optB88-vdW gives MoReS4 in No. 187 (pressurized to 4 GPa) a near-Fermi-level density of states (DOS, window half-width ≈ 0.2 eV) of 0.487 states/eV per atom. PBEsol gives Ni2GeSi in Pmm2 a cell volume per atom of 12.1 Å³ per atom. PBEsol predicts that GaF3 in No. 167 has an electron effective mass of 0.50 m_e. PBE+D3(BJ) gives BeCl2 in No. 164 (uniaxial strain ε = -1.6% along [1-100]) a cell volume per atom of 17.2 Å³ per atom. Measurements on unstrained BeCl2 (Ibam) find a volume of 22.58 Å³/atom (diffraction). GFN1-xTB (tight binding) gives In2GaAlN4 in No. 156 (P3m1 configuration, 10% heteroatomic pairs) a cell volume per atom of 15.0 Å³ per atom. r²SCAN predicts that cubic Laves phase Au2Pb (biaxially strained by +3.6% in the (110) plane) has a min. optical phonon freq. at Γ (imag. as negative) of -26.60 cm^-1. PBE+D3(BJ) predicts that Hg2SSe in No. 160 has a cell volume per atom of 27.7 Å³ per atom. PBE0 gives antifluorite Mg2Sn in No. 225 a calculated direct gap Eg,dir of 2.680 eV. Experimentally, it has a smallest direct gap of 1.2 eV. LDA predicts that a sheet of BN (-2.4% uniaxial strain along a shortest lattice vector) has an ionisation energy of 6.04 eV. r²SCAN+SOC predicts that ThSi2 in No. 139 has a cell volume per atom of 20.5 Å³ per atom. When ThSi2 (P6/mmm) is measured, the volume is 19.35 Å³/atom (diffraction). PBEsol predicts that BiAs in No. 160 has a cell volume per atom of 27.1 Å³ per atom. GW (G0W0@PBEsol) gives Hf4CoIr3Sb4 in No. 215 a calculated direct gap Eg,dir of 1.751 eV.